Pd3Ni2Rb5F15 (space group P63/mmc) was studied in r2SCAN+U (remark: the magnetic order is undecided), where its net magnetic moment equals 0.08 μB per atom.

Ti2Al3C4 (space group P63/mmc) was studied in r2SCAN, where its net magnetic moment equals 0.00 μB per atom.

Within HSEsol, Li6TeS2 (space group I4/mmm) is found to have a formation energy of -1.33 eV per atom.

Within HSE06, BiTeF (space group P3m1) is found to have a computed least direct gap of 1.66 eV.

Within r2SCANh, MgZn3O4 (space group Pm-3m) is found to have a formation energy of -1.93 eV per atom.

Measurements on CuP2O6 (C2/c) find a volume of 11.86 Å³/atom (diffraction). CuP2O6 (space group I4122) was studied in PBEsol, where its volume equals 27.0 Å³ per atom.

LiBH4 (space group Pmn21) was studied in r2SCAN, where its net magnetic moment equals 0.00 μB per atom.

Within r2SCAN+rVV10, Tl2HgS (space group R-3m) (spin polarization neglected) is found to have a formation energy of -0.26 eV per atom.

Within r2SCAN, MnMg2PI3 (space group Pmm2) is found to have a density of 3.66 g/cm³ and a cohesive energy of 2.95 eV/atom.

LiCa4MnOs2O12 (space group P21/c) was studied in r2SCAN+U, where its density equals 5.83 g/cm³ and its energy above competing phases equals -3 meV/atom.

CaTiB2O6 (space group R-3) was studied in r2SCAN, where its net magnetic moment equals 0.00 μB per atom.

MgAc2Se4 (space group Pnma) was studied in HSE06, where its computed least direct gap equals 3.52 eV, its density equals 5.44 g/cm³ and its energy above competing phases equals 50 meV/atom.